{"formula": "Al4Si2SeS", "sg": "Aem2", "xc": "hybrid DFT (HSE06)", "theoretical bandgap [eV]": 0.84}
{"formula": "RbCuMnTe2", "sg": "I-4m2", "case": "+2.4% uniaxial strain along [001]", "xc": "PBEsol+DMFT", "maximum dynamically screened moment of a d shell in the paramagnetic state [μB]": 4.764, "maximum instantaneous local moment of a d shell [μB]": 4.790}
{"formula": "TiHf2S6", "sg": "P-31m", "xc": "r2SCAN+rVV10", "theoretical lowest direct bandgap [eV]": 1.334}
{"formula": "Ir3Pb7", "sg": "Im-3m", "xc": "DFT (r2SCAN)", "optical reflectivity at a wavelength of 589 nm [%]": 55.10, "n at 589 nm": 4.018, "extinction coefficient k at 589 nm": 3.259, "n at 193 nm": 0.913, "extinction coefficient k at 193 nm": 2.376}
{"formula": "Pt3PdLa4Si4", "sg": "No. 5", "case": "-1% biaxial strain in the (001) plane", "xc": "PET-OMat-S (machine-learned potential)", "mean atomic volume [Å³/atom]": 22.3}
{"formula": "KNbN2", "sg": "Fd-3m", "case": "on the lattice of KVN2", "xc": "DFT (r2SCAN)", "theoretical lowest direct bandgap [eV]": 2.612}
{"formula": "IrLu5LaS2", "sg": "No. 38", "xc": "MS-PBEl", "density of states N(E) averaged over approximately EF ± 0.2 eV [states/eV per atom]": 0.868}
{"formula": "Sn2Fe", "sg": "No. 140", "case": "-2.4% biaxial strain in the (001) plane, other dimensions held", "observed": "unstrained Sn2Fe (I4/mcm): ordered moment 1.7 μB (for Fe, 5 K, magnetic structure in MAGNDATA)", "xc": "DFT-PBEsol", "density of states N(E) averaged over approximately EF ± 0.2 eV [states/eV per atom]": 0.531, "spin polarization near the Fermi level [%]": -38.00, "maximum local spin moment [μB]": 1.411, "strain energy per atom [meV/atom]": 18.37, "direction-averaged in-plane stress σip (positive for tension) [GPa]": -7.082}
{"formula": "Cs2H2SSe", "sg": "No. 2", "case": "at 1.5 GPa", "xc": "AM05", "CBM effective mass [mₑ]": 0.43}
{"formula": "AgK5O2Te", "sg": "No. 123", "xc": "DFT-PBEsol", "formation enthalpy [eV per atom]": -1.02}
{"formula": "ZnS", "sg": "P42/mnm", "observed": "ZnS (sphalerite, F-43m): band gap 3.8 eV (p-type)", "xc": "GAM", "theoretical lowest direct bandgap [eV]": 2.551}
{"formula": "LiNiLa2Ge4", "sg": "No. 38", "xc": "MVS", "density of states N(E) averaged over approximately EF ± 0.2 eV [states/eV per atom]": 0.315}
{"formula": "ordered AgGe0.5Si0.5Te2", "sg": "No. 42", "xc": "DFT (r2SCAN)", "mean atomic volume [Å³/atom]": 30.7}
{"formula": "ordered WMn2Ge0.5Si0.5", "sg": "No. 123", "xc": "DFT (LDA)", "density of states N(E) averaged over approximately EF ± 0.2 eV [states/eV per atom]": 0.470}
{"formula": "Cu2CaO2", "sg": "No. 141", "xc": "DFT-PBEsol", "reciprocal of the direction-averaged inverse hole effective mass [mₑ]": 0.531}
{"formula": "ordered In0.6Al0.4As", "sg": "No. 160", "xc": "DFT (r2SCAN)", "median optical excitation energy [eV]": 4.254}